Calculated properties

compound & space group & lab value & method & result \\
\hline
LuThTeBr$_5$ & Pm & - & rev-vdW-DF2 & ρ$_{calc}$ 6.29 g/cm3; energy relative to the most stable decomposition products 86 meV atom⁻¹ \\
double perovskite strontium copper tungstate & - & ordered moment 0.57 μB (for Cu, at 3 K, by neutron diffraction, on a powder) & r2SCAN & largest site-resolved magnetic moment 0.69 Bohr magnetons \\
ordered CuBr$_{0.5}$Cl$_{0.5}$ & P$\bar{4}$m2 & - & r2SCAN+rVV10 & formation energy -0.44 eV atom⁻¹ \\
Cs$_2$TeOF$_4$ & Cmcm & - & PBE & net spin moment 0.00 μB/atom \\
barium gallate & P6$_3$22 & - & r2SCAN & ρ$_{calc}$ 5.08 g/cm3; energy relative to the most stable decomposition products 29 meV atom⁻¹; cohesive energy E$_c$ 5.15 eV atom⁻¹ \\
RbCrCl4 & P4/mmm & - & r2SCAN+U & net spin moment 0.00 μB/atom \\
potassium sulphide & P6$_3$/mmc & - & HSEsol & calculated E$_{gap}$ 3.17 eV \\
calcium metagermanate & R$\bar{3}$c & - & r2SCAN & calculated E$_{gap}$ 2.64 eV \\